DFT results

Task: estimate the PET-OMat-S (machine-learned potential) result for AuCdSn$_{2}$ (P-3m1).
Answer: atomic volume 26.6 Å³/atom

Task: estimate the PET-MAD-S 1.6+D3(BJ) (machine-learned potential) result for In₈TeSSe₆ (Cm, #8) ((100) biaxial strain, ε = +0.8%).
Answer: atomic volume 29.9 Å³/atom

Task: estimate the DFT (PBE) result for Pb2HfTiO6 (Pmm2).
Answer: atomic volume 13.9 Å³/atom

Q: What does DFT (PBEsol) give for tetragonal BaTiO3 (P4mm) (-3% uniaxial strain along [001])?
A: The atomic volume is 12.5 Å³/atom.
In the lab, unstrained BaTiO3 (P4mm) shows a volume of 12.85 Å³/atom (diffraction).

Task: estimate the DFT (PBEsol) result for spinel CoCr$_{2}$O$_{4}$ (Fd-3m).
Answer: atomic volume 10.0 Å³/atom
Experimentally, CoCr2O4 (Fd-3m) has a volume of 10.34 Å³/atom (diffraction).

Q: What does DFT (PBEsol) give for GeSi$_{2}$O$_{6}$ (C222) (+2.4% biaxial strain parallel to (001))?
A: The atomic volume is 14.9 Å³/atom.

Q: What does rSCAN give for Ni$_{2}$SSe (P3m1)?
A: The atomic volume is 17.0 Å³/atom.

Q: What does PET-OMAD-S (machine-learned potential) give for TiNbC (P3m1) (-1.5% biaxial strain parallel to (0001))?
A: The atomic volume is 13.0 Å³/atom.

Q: What does DFT (PBEsol) give for In4Ga2Sb3As3 (Cm)?
A: The atomic volume is 29.4 Å³/atom.

Q: What does MACE-MPA-0 (machine-learned potential) give for alpha-Al2O3 (R-3c)?
A: The atomic volume is 8.7 Å³/atom.
When it is measured, the volume is 8.53 Å³/atom (diffraction).

Task: estimate the EAM (force field) result for PdCo$_{5}$ (P-6m2).
Answer: atomic volume 11.9 Å³/atom

Task: estimate the PET-MAD-S 1.6+D3(BJ) (machine-learned potential) result for Li6NbAsO8 (P2) (+2% uniaxial strain along [010]).
Answer: atomic volume 8.7 Å³/atom

Task: estimate the rVV10 result for ZrSn$_{3}$Se$_{8}$ (P-3m1) (+1.5% biaxial strain parallel to (0001)).
Answer: atomic volume 27.2 Å³/atom

Task: estimate the DFT (PBE) result for rutile GeO$_{2}$ (P4$_{2}$/mnm) (-1% biaxial strain parallel to (001)).
Answer: atomic volume 9.6 Å³/atom
In experiments on unstrained GeO2 (P42/mnm), the volume is 9.20 Å³/atom (diffraction).

Q: What does rev-vdW-DF2 give for Nb$_{2}$Si (Fm-3m)?
A: The atomic volume is 18.4 Å³/atom.

Q: What does DFT (PBEsol) give for In$_{2}$PAs (P3m1)?
A: The atomic volume is 26.8 Å³/atom.

Task: estimate the DFT (PBE) result for TaNb$_{3}$O$_{8}$ (Pmmm) (-1% biaxial strain parallel to (010)).
Answer: atomic volume 11.8 Å³/atom

Q: What does DFT (PBEsol) give for Hf$_{2}$V$_{2}$CN$_{3}$ (C2/m) (+3% biaxial strain parallel to (100))?
A: The atomic volume is 10.6 Å³/atom.

Task: estimate the r²SCAN+D3(BJ) result for Ge$_{2}$SiC (P-6m2) (at 0.5 GPa).
Answer: atomic volume 21.0 Å³/atom

Task: estimate the DFT (PBEsol) result for MnNi$_{6}$Pt (P4/mmm) (remark: doubtful).
Answer: atomic volume 11.2 Å³/atom

Task: estimate the r2SCAN meta-GGA result for stannite-type Cu$_{2}$HgSnSe$_{4}$.
Answer: atomic volume 24.7 Å³/atom
Experiment gives it a volume of 24.25 Å³/atom (diffraction).

Q: What does PET-MAD-S 1.6 (machine-learned potential) give for V$_{4}$Ag$_{5}$ (I4/mmm)?
A: The atomic volume is 15.8 Å³/atom.

Q: What does MACE-MPA-0 (machine-learned potential) give for KTlI$_{2}$ (P4/mmm)?
A: The atomic volume is 40.3 Å³/atom.

Task: estimate the PBE+D3(BJ) result for W$_{2}$MoS$_{3}$Se$_{3}$ (Cm) (+1.6% biaxial strain parallel to (001)).
Answer: atomic volume 19.1 Å³/atom

Q: What does DFT (PBE) give for CsCl-type LiAu?
A: The atomic volume is 15.2 Å³/atom.

Task: estimate the DFT-LDA result for BAl$_{2}$N$_{2}$As (I-4m2).
Answer: atomic volume 11.7 Å³/atom

Q: What does r2SCAN meta-GGA give for NaCl-type CdS?
A: The atomic volume is 20.3 Å³/atom.
Experiment gives CdS (F-43m) a volume of 24.81 Å³/atom (diffraction).

Q: What does MACE-MPA-0 (machine-learned potential) give for MgZn$_{2}$O$_{3}$ (C2/m) (C2/m ordering, 44% unlike pairs)?
A: The atomic volume is 10.0 Å³/atom.

Task: estimate the GFN1-xTB (tight binding) result for Ga7As6Sb (I-4m2).
Answer: atomic volume 24.8 Å³/atom

Q: What does GFN1-xTB (tight binding) give for InGa$_{6}$As$_{7}$ (R3m) (at 2 GPa)?
A: The atomic volume is 23.4 Å³/atom.

Q: What does rigid-ion Morse (force field) give for MgZnSiGeO$_{6}$ (R3) (-3% biaxial strain parallel to (0001))?
A: The atomic volume is 9.1 Å³/atom.

Q: What does SevenNet-0 (machine-learned potential) give for Au$_{2}$PdSn$_{3}$ (R-3c)?
A: The atomic volume is 22.8 Å³/atom.